| formula | symmetry | case | method | remark | calculated band gap [eV] | expt. |
|---|---|---|---|---|---|---|
| BiLi$_5$S$_4$ | No. 10 | - | DFT-HSE06 | - | 2.8 | - |
| KBrO4 | I41/a | - | G0W0 with spin-orbit coupling | - | 7.7 | - |
| BiSb$_3$Se$_6$ | No. 11 | - | DFT-HSE06 | - | 0.8 | - |
| full-Heusler SnNi$_2$Sc | - | - | DFT-r2SCAN | - | 0.0 | - |
| 24R-SiC | - | - | DFT-HSE06 | - | 2.6 | band gap = 2.73 eV (24R, indirect, exciton energy gap, free-exciton binding energy not added, low temperature, optical absorption and luminescence) |
| Ga$_2$ZnS$_4$ | No. 111 | - | DD-r2SCANH with spin-orbit coupling | - | 3.7 | - |
| Ru$_2$NbTb | No. 123 | - | DFT-r2SCAN | 4f levels left out | 0.0 | - |
| Ag2SiO3 | P212121 | - | DFT-r2SCAN | - | 1.0 | - |
| CrO$_5$P | No. 85 | - | DFT-HSE06 | - | 3.4 | - |
| ZnHoAsO | No. 166 | - | DFT-HSE06 | 4f levels left out | 1.3 | - |
| Mg$_2$AsN$_3$ | No. 36 | - | G0W0 with spin-orbit coupling | - | 4.7 | - |
| MoLaN$_3$ | No. 15 | - | DFT-HSE06 | - | 3.1 | - |
| Sb2Se2S | R-3m | - | DFT-HSE06 | - | 0.4 | Sb2Se2S (alloy, Pnma): band gap = 1.25 eV (nanostructure, optical absorption) |
| Cs2LiTbCl6 | Fm-3m | - | DFT-r2SCAN | 4f levels left out | 5.5 | - |
| Mn$_4$Cu$_3$SrO$_{12}$ | No. 204 | - | r2SCAN+U | - | 0.0 | - |
| Bi$_8$Se$_3$ | No. 166 | - | r2SCAN+rVV10 | - | 0.0 | - |
| GaBr | No. 63 | - | DFT-HSE06 | - | 1.6 | - |
| ZnIn2Se4 | I-4 | - | DFT-r2SCAN | - | 1.5 | band gap = 1.82 eV |
| TaLi$_7$O$_6$ | No. 146 | - | DFT-HSE06 | - | 6.1 | - |
| Pr$_2$SeS$_2$ | No. 62 | - | DFT-HSE06 | 4f levels left out | 1.2 | - |
| Ca$_2$Ba$_2$Sb$_2$O | No. 139 | - | DFT-HSE06 | - | 1.0 | - |
| clinopyroxene InNaGe$_2$O$_6$ | - | start: r²SCAN | GW (G0W0 from r2SCAN) | - | 5.3 | - |
| Y5CuPb3 | P63/mcm | - | DFT-r2SCAN | - | 0.0 | - |
| Li2CeAs2 | P-3m1 | - | DFT-HSE06 | - | 1.2 | - |
| Ba$_3$SiO$_5$ | No. 140 | - | DD-r2SCANH with spin-orbit coupling | - | 6.2 | - |
| InZnAsTe | No. 24 | - | DFT-HSE06 | - | 1.1 | - |
| Au$_3$AsSe$_4$ | No. 31 | - | r2SCAN+rVV10 | - | 0.0 | - |
| CoTbSi$_3$ | No. 107 | - | DFT-r2SCAN | 4f levels left out | 0.0 | - |
| antifluorite Li$_2$S | No. 225 | - | DFT-HSE06 | - | 4.3 | - |
| HfTi2O6 | P42/mnm | - | DFT-HSE06 | - | 3.7 | - |
| TaZrO$_4$ | No. 14 | - | DFT-HSE06 | - | 0.8 | - |
| CaRh2O4 | Pnma | - | G0W0 with spin-orbit coupling | - | 2.3 | - |